{"formula": "TiZr2HfO8", "sg": "No. 21", "xc": "r²SCAN", "longest distance from Ti to its first shell of neighbours [Å]": 2.020}
{"formula": "Al2Zr5C3", "sg": "No. 166", "xc": "PET-OMat-S (machine-learned potential)", "volume [Å³/atom]": 16.6}
{"formula": "Si4GeSn3", "sg": "Cm", "case": "-2% uniaxial strain along [100]", "xc": "PET-MAD-S 1.6 (machine-learned potential)", "volume [Å³/atom]": 25.4}
{"formula": "LiMg7", "sg": "No. 187", "xc": "LAK", "density of states within about 0.2 eV of the Fermi level [states/eV per atom]": 0.325}
{"formula": "TaNb4C5", "sg": "P-6m2", "xc": "PET-OMat-S (machine-learned potential)", "shear modulus (Hill average) [GPa]": 85.88, "Young's modulus (Hill average) [GPa]": 232.9, "elastic constant C11 [GPa]": 417.3, "elastic constant C12 [GPa]": 176.7, "elastic constant C13 [GPa]": 171.2, "elastic constant C33 [GPa]": 572.1}
{"formula": "Pb2W", "sg": "No. 181", "xc": "r²SCAN", "volume [Å³/atom]": 22.1}
{"formula": "WSSe", "sg": "R3m", "xc": "r²SCAN+rVV10", "remark": "doubtful: it includes the strain energy of another functional's geometry", "energy of formation [eV/atom]": -0.77}
{"formula": "MoBiCrSb3", "sg": "No. 6", "xc": "PW91", "calculated band gap [eV]": 0.00}
{"formula": "Ge3Si", "sg": "No. 12", "xc": "PET-OMAD-S (machine-learned potential)", "lowest optical phonon at the zone centre (negative if imaginary) [cm⁻¹]": 82.11}
{"formula": "VTiO4", "sg": "No. 65", "case": "-2% [010] uniaxial strain", "xc": "MACE-MPA-0 (machine-learned potential)", "energy relative to the unstrained cell [meV/atom]": 3.820, "uniaxial stress, positive in tension [GPa]": -5.892}
{"formula": "TiTa2Hf2Se10", "sg": "No. 156", "case": "+0.5% biaxial strain parallel to (0001)", "xc": "PBE+D3(BJ)", "strain normal to the (0001) plane [%]": -0.226}
{"formula": "PtRh", "sg": "No. 166", "case": "+1.6% (0001) biaxial strain, out-of-plane dimension fixed", "xc": "r²SCAN", "density of states within about 0.2 eV of the Fermi level [states/eV per atom]": 1.692, "mean Fermi velocity [10⁵ m/s]": 4.246, "energy relative to the unstrained cell [meV/atom]": 13.79, "mean in-plane stress, positive in tension [GPa]": 9.044}
{"formula": "L12 Ni3Fe", "sg": "Pm-3m", "case": "on the lattice of Ni3Al", "experimental value": "unstrained Ni3Fe (Cu3Au type, Pm-3m): ordered moment 2.99 μB (for Fe, ordered state); unstrained Ni3Fe (Pm-3m): C44 124 GPa (298 K)", "xc": "PBEsol", "elastic constant C44 [GPa]": 132.8, "largest spin moment on one atom [μB]": 2.862}
{"formula": "Sn3HfS8", "case": "ultrathin sheet", "xc": "WC", "hole mass (harmonic mean over directions) [m_e]": 0.344}
{"formula": "Fe3Ni", "sg": "Pm-3m", "case": "on the lattice of Fe3Pd", "xc": "PBEsol", "density of states within about 0.2 eV of the Fermi level [states/eV per atom]": 1.209, "mean Fermi velocity [10⁵ m/s]": 2.835, "spin polarisation near the Fermi level [%]": -72.56, "elastic constant C11 [GPa]": 95.79, "elastic constant C12 [GPa]": 121.1, "elastic constant C44 [GPa]": 38.82}
{"formula": "ZnMg3O4", "sg": "No. 156", "xc": "PBEsol", "hole mass (harmonic mean over directions) [m_e]": 1.002}
{"formula": "Ga3Sb2As", "sg": "No. 156", "xc": "r²SCAN", "density of states within about 0.2 eV of the Fermi level [states/eV per atom]": 0.021}
{"formula": "elemental silicon", "sg": "No. 12", "experimental value": "Si (Fd-3m): volume 20.02 Å³/atom (300 K, diffraction)", "xc": "SCC-DFTB (tight binding)", "volume [Å³/atom]": 21.2}
{"formula": "Hf2V2Si3Ge", "sg": "Pm", "case": "on the lattice of Ti2V2Si3Ge", "xc": "PBE", "density of states within about 0.2 eV of the Fermi level [states/eV per atom]": 0.530}
{"formula": "VCo2NiSi2", "sg": "Pmn21", "xc": "RPBE", "density of states within about 0.4 eV of the Fermi level [states/eV per atom]": 0.981}
{"formula": "WTa6Ge7", "sg": "No. 12", "xc": "LDA", "volume [Å³/atom]": 17.0}
{"formula": "Ru2TiNbO8", "sg": "No. 10", "xc": "PBE", "energy of formation [eV/atom]": -1.86}
{"formula": "Ba2Cs2Cl3Br3", "sg": "No. 115", "xc": "MACE-MPA-0 (machine-learned potential)", "volume [Å³/atom]": 47.0}
{"formula": "Mn2CoO3", "sg": "P-3m1", "xc": "PBE", "density of states within about 0.2 eV of the Fermi level [states/eV per atom]": 0.733, "spin polarisation near the Fermi level [%]": -5.20, "largest spin moment on one atom [μB]": 4.002}
{"formula": "InBSb2", "sg": "No. 160", "xc": "PET-OMat-S (machine-learned potential)", "elastic constant C44 [GPa]": 18.70, "Poisson's ratio (Hill average)": 0.346, "Vickers hardness (empirical estimate) [GPa]": 2.364, "longitudinal speed of sound in a polycrystal [km/s]": 3.358, "transverse speed of sound in a polycrystal [km/s]": 1.629, "elastic Debye temperature [K]": 184.0}
{"formula": "AlBN2", "sg": "No. 156", "xc": "PBE", "remark": "doubtful", "mean electron mass [m_e]": 0.79}
{"formula": "rocksalt vanadium(III) nitride", "experimental value": "volume 8.77 Å³/atom (diffraction)", "xc": "CHGNet 0.3.0 (machine-learned potential)", "volume [Å³/atom]": 8.8}
{"formula": "A-type lanthanum sesquioxide", "case": "external pressure of 3 GPa", "experimental value": "La2O3 (C-form, Ia-3): optical gap 5.6 eV (film, onset of strong absorption, UV absorption edge)", "xc": "PBE0@PBE", "calculated smallest direct gap [eV]": 6.542}
{"formula": "NbTa2Si6", "sg": "No. 21", "case": "-1% biaxial strain parallel to (001)", "xc": "PBE", "remark": "doubtful: the average over energy may be far from the value at the Fermi level itself, and can even change the other way", "density of states within about 0.2 eV of the Fermi level [states/eV per atom]": 0.386}
{"formula": "GaLiBa2O4", "sg": "No. 123", "case": "keeping the Ba2LiInO4 lattice", "xc": "PBEsol", "mean distance to the nearest neighbour [Å]": 2.168, "mean distance from the Ga site to its 6 nearest neighbours [Å]": 2.124}
{"formula": "HgPbTe2", "sg": "No. 123", "xc": "r²SCAN+rVV10", "remark": "doubtful", "density of states within about 0.2 eV of the Fermi level [states/eV per atom]": 0.452, "mean Fermi velocity [10⁵ m/s]": 4.994}
{"formula": "SnHfCd4O8", "sg": "No. 10", "case": "+1% biaxial strain parallel to (010)", "xc": "MACE-MPA-0 (machine-learned potential)", "energy relative to the unstrained cell [meV/atom]": 2.089, "mean in-plane stress, positive in tension [GPa]": 2.481}